First-principles data

According to PBE+D3(BJ), selenium in P3_121 (biaxially strained by -1.2% in the (0001) plane) (remark: without LO-TO splitting) has an ω_max(Γ) of 200 cm^-1. Experimentally, unstrained Se (trigonal, P3121) has a highest zone-centre phonon of 237 cm⁻¹ (A1 Raman).
According to B3PW91, α-CsCl in Pm-3m has a theoretical energy band gap of 7.13 eV. When it is measured, the band gap is 8.3 eV.
According to PBE, Cd1 O3 Zn2 in Cmc2_1 (biaxially strained by -1% in the (001) plane) has a theoretical energy band gap of 0.20 eV.
According to r2SCAN+rVV10, LaFe2TiO6 in P3m1 has a magnetization M of 0.90 μ_B/atom.
According to PBE, cubic cadmium sulphide in F-43m (biaxially strained by +1% in the (001) plane) has a theoretical energy band gap of 0.98 eV. In experiments on unstrained CdS (sphalerite, F-43m), the band gap is 2.42 eV (298 K).
At the PBEsol level, In2Ga4ScAlSe12 in P1 shows an atomic volume of 23.5 A^3/atom.
At the PBEsol level, Sn3N4 in I-43d (remark: without LO-TO splitting) shows an ω_max(Γ) of 698 cm^-1.
At the LDA level, Li2 Mg1 Pb1 in Fm-3m (remark: without LO-TO splitting) shows an ω_max(Γ) of 343 cm^-1.
According to PET-OMat-S (machine-learned potential), LuOs2Si2 in I4/mmm (-1.5% biaxial strain in the (100) plane) has an atomic volume of 16.2 A^3/atom.
At the r2SCAN level, α-W2C in P-3m1 shows an atomic volume of 12.5 A^3/atom.
According to revPBE+D3(BJ), Ag1 O1 Rb1 in P4/nmm (in the unit cell of RbKO) has an electron effective mass m* of 0.52 m₀.
According to rev-vdW-DF2, MnPS3 in C2/m (+3% biaxial strain in the (001) plane) has a highest spin moment of any atom of 4.208 Bohr magnetons, an E_strain of 13.51 meV atom⁻¹ and a mean in-plane stress (negative in compression) of 3.575 GPa. Experiment gives unstrained MnPS3 (monoclinic layered, antiferromagnetic, C2/m) an ordered moment of 4.43 μB (for Mn, neutron powder diffraction).
At the MACE-MPA-0 (machine-learned potential) level, Al1 Ga2 In2 N5 in R-3m (remark: without LO-TO splitting) shows an ω_max(Γ) of 643 cm^-1.
According to PBE, cesium hexaiodostannate in Fm-3m (uniaxial strain ∥ [111]: -1%) has an E_strain of 0.185 meV atom⁻¹ and a uniaxial stress (+ tensile, − compressive) of -0.117 GPa.
At the LDA level, CaF2-type nickel disilicide (biaxially strained by +0.75% in the (001) plane) shows a wavenumber of the lowest-lying optical phonon at the Brillouin zone centre (negative if imaginary) of 309.9 cm^-1.
According to PW91, TiVO4 in Cmmm (+0.5% uniaxial strain along [001]) has a magnetization M of 0.17 μ_B/atom.